Computed values

We ran hybrid DFT (HSE06) on Br2Cs(100) in #139 (12.2 Å thick film) and found that its computed band gap is 2.6 eV.
We ran HISS on Hf2Zr2Co2In5 in P2/m and found that its density of states within about 0.4 eV of the Fermi level is 0.339 states/eV per atom.
When Au2BiMg(110) in #123 (12.1 Å thick film) is calculated with hybrid DFT (HSE06), the computed band gap is 0.0 eV.
When Pd7V(100) in #139 (9.7 Å thick film) is calculated with DFT (PBEsol), the surface energy is 2.0 J/m2.
We ran SCAN+rVV10 on a (10-10) slab of kotulskite (palladium monotelluride) (14.4 Å thick film) and found that its density of states within about 0.2 eV of the Fermi level is 0.445 states/eV per atom.
When neutral gold on the germanium site (Au_Ge) in Au2CaGaGe in #129 (30-atom simulation cell, with respect to the elemental phases) is calculated with DFT-LDA (remark: doubtful: it includes the strain energy of another functional's geometry), the formation energy is 0.7 eV.
When Hf2N4NbZr(11-20) in #166 (4.7 Å thick film) is calculated with DFT-LDA (remark: doubtful: it includes the strain energy of another functional's geometry), the surface energy is 3.2 J/m2.
When Ag8Bi4Sb4Se15Te in #6 is calculated with hybrid DFT (HSE06), the computed widest gap near the Fermi level is 0.626 eV and the computed gap between filled and empty levels is 0.626 eV.
When tin substituting for ruthenium (Sn_Ru) in B20 GeRu (substitution level 1/16) is calculated with hybrid DFT (HSE06), the computed gap between filled and empty levels is 0.000 eV, the net spin moment of the cell is 2 μB and the largest spin moment on one atom is 0.413 μB.
We ran hybrid DFT (HSE06) on zinc substituting for indium (Zn_In) in Ba3In2Pd7 in #12 (substitution level 1/6) (remark: doubtful: it includes the strain energy of another functional's geometry) and found that its substitution energy is 0.0 eV.
We ran hybrid DFT (HSE06) on titanium substituting for hafnium (Ti_Hf) (13-fold site) in AuHf4Rh in #123 (substitution level 1/16) and found that its density of states within about 0.4 eV of the Fermi level is 0.424 states/eV per atom.
When indium substituting for gold (In_Au) (site 1 of 2) in Au3Pd12Sb in #123 (substitution level 1/6) is calculated with DFT (r2SCAN) (remark: doubtful), the substitution energy is -1.8 eV.
We ran DFT (r2SCAN) on the (11-20) surface of NaZrS2 in R-3m (3.6 Å film) and found that its density of states within about 0.2 eV of the Fermi level is 0.897 states/eV per atom.
We ran hybrid DFT (HSE06) on Al5As2P2Sb(010) in #8 (8.0 Å thick film) and found that its surface energy is 0.8 J/m2.
When LaRhSn3(100) in #107 (7.1 Å thick film) is calculated with DFT (r2SCAN), the mean distance to the nearest neighbour is 2.738 Å, the distance between the film's outermost nuclei is 5.087 Å and the shortest distance between two atoms is 2.510 Å.
We ran HISS on Cl substituting for Se (3-fold site) in Sr2GeSe4 in Ama2 (1 in 16) and found that its computed widest gap near the Fermi level is 1.600 eV, its computed gap between filled and empty levels is 1.600 eV, its net spin moment of the cell is 1 μB and its largest spin moment on one atom is 0.256 μB. In experiments on undoped Sr2GeSe4 (Ama2), the band gap is 2.0 eV (optical).